Task: estimate the PBEsol, harmonic, on the crystal relaxed again in that result for Ti4AlN3 MAX phase (remark: without LO-TO splitting).
Answer: maximum zone-center phonon frequency (no LO-TO splitting) 620 cm-1
In the lab, it shows a highest zone-centre phonon of 596 cm⁻¹ (highest Raman-active mode, E1g, Raman spectroscopy).

Task: estimate the PET-OMAD, harmonic, on a structure that the potential relaxed and DFT didn't result for rock salt rubidium chloride (remark: without LO-TO splitting).
Answer: maximum zone-center phonon frequency (no LO-TO splitting) 111 cm-1
When RbCl (Fm-3m) is measured, the highest zone-centre phonon is 118 cm⁻¹ (film, far-infrared transmission).

Q: What does r2SCAN, harmonic give for ErPO4 (erbium phosphate) (I4_1/amd, no. 141) (remark: without LO-TO splitting)?
A: The maximum zone-center phonon frequency (no LO-TO splitting) is 1066 cm-1.
When it is measured, the highest zone-centre phonon is 1058 cm⁻¹ (295 K, micro-Raman).

Q: What does r2SCANh give for rock-salt SrS (Fm-3m) (remark: without LO-TO splitting)?
A: The maximum zone-center phonon frequency (no LO-TO splitting) is 186 cm-1.
Experiment gives SrS (Fm-3m) a zone-centre TO phonon of 194 cm⁻¹ (NaCl type).